DFT results

* tetragonal BaO$_2$ (space group I4/mmm): r2SCAN meta-GGA volume 16.6 Å^3/atom [experimental value: volume 16.52 Å³/atom (diffraction)]
* Al2Ga4P3As3 (space group P1): PET-OMat-S (machine-learned potential) volume 22.2 Å^3/atom
* 2H-SnS2 (space group P-3m1): PET-MAD-S 1.6+D3(BJ) (machine-learned potential) volume 22.9 Å^3/atom
* ordered Sn$_{0.5}$Si$_{0.5}$C (space group P$\bar{4}$m2): DFT-LDA volume 12.5 Å^3/atom
* ZnSe (space group I-4m2): Stillinger-Weber (force field) volume 22.8 Å^3/atom [experimental value: ZnSe (F-43m): volume 22.55 Å³/atom (diffraction)]
* V$_4$Ta (space group C2/m): DFT (PBE) volume 14.6 Å^3/atom
* Zn$_2$Na$_2$SiSe (space group P4mm): DFT (PBEsol) volume 20.5 Å^3/atom
* RbCu3S2 (space group C2/m): DFT (PBEsol) volume 18.0 Å^3/atom
* Hf$_2$CN (space group P4/mmm): DFT (PBEsol) volume 11.8 Å^3/atom
* 1T-HfSe$_2$: PET-OMat-S+D3(BJ) (machine-learned potential) volume 24.3 Å^3/atom
* wurtzite InAs: DFT (PBE) volume 29.6 Å^3/atom [experimental value: InAs (F-43m): volume 27.79 Å³/atom (diffraction)]
* ordered Na$_{0.5}$Li$_{0.5}$NbO$_3$ (space group R3): DFT (PBEsol) volume 11.3 Å^3/atom
* PdCo$_4$ (space group Immm): DFT (PBE) volume 11.9 Å^3/atom
* Hg$_3$B$_2$O$_6$ (space group R$\bar{3}$c): DFT-LDA (remark: doubtful: it relaxed to a cell whose proportions differ from the given one's by over 8%) volume 12.3 Å^3/atom [experimental value: volume 13.55 Å³/atom (293 K, diffraction)]
* Mo$_3$ReSb$_2$S$_4$ (space group Pm): MACE-MPA-0 (machine-learned potential) volume 19.0 Å^3/atom
* antifluorite Li$_2$O: PBE+D3(BJ) volume 8.0 Å^3/atom [experimental value: volume 8.19 Å³/atom (diffraction)]
* vacancy-ordered double perovskite SnCs$_2$Cl$_6$: DFT (PBEsol) volume 30.7 Å^3/atom [experimental value: volume 30.78 Å³/atom (diffraction)]
* TiGe2O6 (space group C2): LDA+U volume 14.4 Å^3/atom
* Al$_4$Mg (space group C2/m): MEAM (force field) volume 17.8 Å^3/atom
* Si$_4$C (space group I$\bar{4}$m2): DFT (PBEsol) volume 15.6 Å^3/atom
* ordered ScTa$_{0.5}$Nb$_{0.5}$O$_4$ (space group Cm): DFT (PBEsol) volume 13.6 Å^3/atom
* TiSnS2Se2 (space group Pm): r2SCAN+D3(BJ)-ATM volume 23.2 Å^3/atom
* Pt$_3$PdSiGe$_3$ (space group I4mm): r2SCAN meta-GGA volume 15.6 Å^3/atom
* L12 Au$_3$Pt: EAM (force field) volume 17.2 Å^3/atom